According to r²SCAN+D3(BJ), a sheet of WTe2 (Pmn21) (1 layer) has an electron work function of 4.61 eV. As measured, WTe2 (Pmn21) has a work function of 4.9 eV ((001) face, laser ARPES). According to GGA-PBEsol, the (010) face of TaNbW2O8 (#35) (7.0 Å film) has an electron work function of 5.04 eV. At the BLYP level, the (010) face of ZrTiSi2 (#26) (15.4 Å film) shows an electron work function of 3.09 eV. According to GGA-PBEsol, the (001) face of HfGe2 (#63) (7.5 Å film) has an electron work function of 4.22 eV. At the r²SCAN level, a freestanding sheet of 3R-NbSe2 (1 layer) shows an electron work function of 5.65 eV. Experiment gives NbSe2 (P63/mmc) a work function of 5.9 eV. At the GGA-PBE level, the (100) face of Ru2PAs (#31) (4.8 Å film) shows an electron work function of 4.68 eV. At the GGA-PBEsol level, the (100) face of HfPtGe2 (#31) (7.6 Å film) shows an electron work function of 4.43 eV. According to GGA-PBEsol, a neutral Cl-site vacancy (site 1 of 2) in a sheet of Zr4N4Cl3Br (36-atom cell) (remark: doubtful) has an electron work function of 4.22 eV. According to r²SCAN, the (010) face of Hf3ZrN4 (#12) (6.4 Å film) has an electron work function of 3.32 eV. At the GGA-PBE level, the (010) face of MoGeSi (#11) (3.4 Å film) shows an electron work function of 4.51 eV. According to GGA-PBE, the (11-20) face of BiPd (#194) (8.5 Å film) has an electron work function of 4.17 eV. At the PBE+D3(BJ) level, a sheet of GaSbTe3 (R3m) (2 layers) (remark: doubtful) shows an electron work function of 4.87 eV. At the GGA-PBE level, a (110)-oriented film of Li3Mg2 (about 9 Å thick, with Cd for the outermost Li) shows an electron work function of 3.96 eV. According to optB86b-vdW, the (001) face of MoGe2 (#62) (8.5 Å film) has an electron work function of 4.19 eV. According to rev-vdW-DF2, the (11-20) face of AlB2-type LuB2 (11.3 Å film) has an electron work function of 3.64 eV. According to LDA, the (110) face of gamma-TiCu (4.4 Å film) has an electron work function of 4.43 eV. According to LDA, the (11-20) face of Ti2VCN2 (#156) (8.9 Å film) has an electron work function of 3.88 eV. At the r²SCAN level, the (001) face of monoclinic NiP2 (12.1 Å film) shows an electron work function of 5.09 eV. According to GGA-PBE, the (11-20) face of NaCrSe2 (#166) (5.7 Å film) has an electron work function of 4.08 eV. According to GGA-PBEsol, the (11-20) face of CdCuSe2 (#160) (4.0 Å film) has an electron work function of 5.65 eV. At the GGA-PBE level, the (001) face of bcc Fe (#229) (5.7 Å film) shows an electron work function of 3.96 eV. Experiment gives it a work function of 4.68 eV (bcc, single crystal, (001) face). According to RPBE, the (110) surface of L10 AuCu (P4/mmm) (12.1 Å film) has an electron work function of 4.24 eV. According to GGA-PBEsol, the (100) surface of FeB-type TiSi (Pnma) (9.8 Å film) has an electron work function of 3.04 eV. At the RPBE level, the (10-10) face of L11 NiCu (#166) (5.0 Å film) (remark: doubtful) shows an electron work function of 4.53 eV.